Computed values

compound  space group  case  lab value  functional  remark  result
Zr10ON10  R3m, #160  -  -  r2SCAN  -  area-averaged γ of the equilibrium crystal shape (ECS) 0.63 J m⁻²; dominant facet family's share of the equilibrium crystal shape (ECS) area 79 %; Wulff shape flatness 7.62; Wulff shape elongation 1; equilibrium morphology sphericity 0.51; 5 nm particle formation energy -1.887 eV per atom
Ba7Hf4O13(O2)2  C2/c, #15  -  -  r2SCAN+rVV10  -  area-averaged γ of the equilibrium crystal shape (ECS) 0.89 J m⁻²; dominant facet family's share of the equilibrium crystal shape (ECS) area 56 %; Wulff shape flatness 2.3; Wulff shape elongation 1.04; equilibrium morphology sphericity 0.77; 5 nm particle formation energy -3.197 eV per atom
Hf4Sn2N3  P-3m1  -  -  r2SCAN  -  area-averaged γ of the equilibrium crystal shape (ECS) 0.48 J m⁻²; dominant facet family's share of the equilibrium crystal shape (ECS) area 74 %; Wulff shape flatness 5.54; Wulff shape elongation 1; equilibrium morphology sphericity 0.57; 5 nm particle formation energy -1.171 eV per atom
Li2Pd2B  P4/mbm, #127  face: (0 0 1)  -  r2SCAN  -  area-averaged γ of the equilibrium crystal shape (ECS) 1.21 J m⁻²; dominant facet family's share of the equilibrium crystal shape (ECS) area 31 %; Wulff shape flatness 1.54; Wulff shape elongation 1; equilibrium morphology sphericity 0.93; 5 nm particle formation energy -0.256 eV per atom
LiMgHf2B6  P2_1/m, #11  -  -  r2SCAN  -  area-averaged γ of the equilibrium crystal shape (ECS) 1.34 J m⁻²; dominant facet family's share of the equilibrium crystal shape (ECS) area 60 %; Wulff shape flatness 3.82; Wulff shape elongation 1.02; equilibrium morphology sphericity 0.70; 5 nm particle formation energy -0.543 eV per atom
Zr2HSe  P4/nmm  face: (0 0 1)  -  r2SCAN+rVV10  -  area-averaged γ of the equilibrium crystal shape (ECS) 0.75 J m⁻²; dominant facet family's share of the equilibrium crystal shape (ECS) area 65 %; Wulff shape flatness 3.64; Wulff shape elongation 1; equilibrium morphology sphericity 0.69; 5 nm particle formation energy -0.845 eV per atom
YCo3Ni2  P6/mmm, #191  -  -  r2SCAN  -  area-averaged γ of the equilibrium crystal shape (ECS) 2.06 J m⁻²; dominant facet family's share of the equilibrium crystal shape (ECS) area 31 %; Wulff shape flatness 1; Wulff shape elongation 1.14; equilibrium morphology sphericity 0.97; 5 nm particle formation energy 0.070 eV per atom
TaSe3  P21/m  -  -  optB86b-vdW  -  area-averaged γ of the equilibrium crystal shape (ECS) 0.38 J m⁻²; dominant facet family's share of the equilibrium crystal shape (ECS) area 40 %; Wulff shape flatness 1.77; Wulff shape elongation 2.52; equilibrium morphology sphericity 0.74; 5 nm particle formation energy -0.594 eV per atom
Zr2CO  Fd-3m, #227  -  -  r2SCAN  -  area-averaged γ of the equilibrium crystal shape (ECS) 1.86 J m⁻²; dominant facet family's share of the equilibrium crystal shape (ECS) area 52 %; Wulff shape flatness 1; Wulff shape elongation 1; equilibrium morphology sphericity 0.93; 5 nm particle formation energy -1.781 eV per atom
Fe  Pmmm, #47  -  Fe (Im-3m): mean surface energy = 2.475 J/m² (extrapolated to 0 K, from the liquid's surface tension)  r2SCAN  with most of the surface rearranged  area-averaged γ of the equilibrium crystal shape (ECS) 2.10 J m⁻²; Wulff shape flatness 1.17; Wulff shape elongation 1.06; 5 nm particle formation energy 0.276 eV per atom
NaRh3O6  Pmm2, #25  -  -  r2SCAN  -  area-averaged γ of the equilibrium crystal shape (ECS) 0.33 J m⁻²; dominant facet family's share of the equilibrium crystal shape (ECS) area 81 %; Wulff shape flatness 7.98; Wulff shape elongation 1.02; equilibrium morphology sphericity 0.49
La3Mg3HfNbO12  Ia-3, #206  -  -  r2SCAN  with most of the surface rearranged  area-averaged γ of the equilibrium crystal shape (ECS) 1.35 J m⁻²; Wulff shape flatness 1; Wulff shape elongation 1; 5 nm particle formation energy -3.280 eV per atom
α-PbO2-type SnO2  Pbcn  -  -  r2SCAN  -  area-averaged γ of the equilibrium crystal shape (ECS) 1.54 J m⁻²; dominant facet family's share of the equilibrium crystal shape (ECS) area 46 %; Wulff shape flatness 1.06; Wulff shape elongation 1.07; equilibrium morphology sphericity 0.94; 5 nm particle formation energy -1.702 eV per atom
SrZrTiTaN4  R3m, #160  -  -  r2SCAN  -  area-averaged γ of the equilibrium crystal shape (ECS) 1.09 J m⁻²; dominant facet family's share of the equilibrium crystal shape (ECS) area 80 %; Wulff shape flatness 1.16; Wulff shape elongation 1; equilibrium morphology sphericity 0.84; 5 nm particle formation energy -1.401 eV per atom
CsNd12Co12Si12  Cmmm, #65  -  -  r2SCAN+rVV10  -  area-averaged γ of the equilibrium crystal shape (ECS) 0.44 J m⁻²; dominant facet family's share of the equilibrium crystal shape (ECS) area 79 %; Wulff shape flatness 6.92; Wulff shape elongation 1.03; equilibrium morphology sphericity 0.53; 5 nm particle formation energy -0.463 eV per atom
Ba8Hf6O19  P4/mmm, #123  -  -  r2SCAN  -  area-averaged γ of the equilibrium crystal shape (ECS) 0.65 J m⁻²; dominant facet family's share of the equilibrium crystal shape (ECS) area 60 %; Wulff shape flatness 3; Wulff shape elongation 1; 5 nm particle formation energy -3.368 eV per atom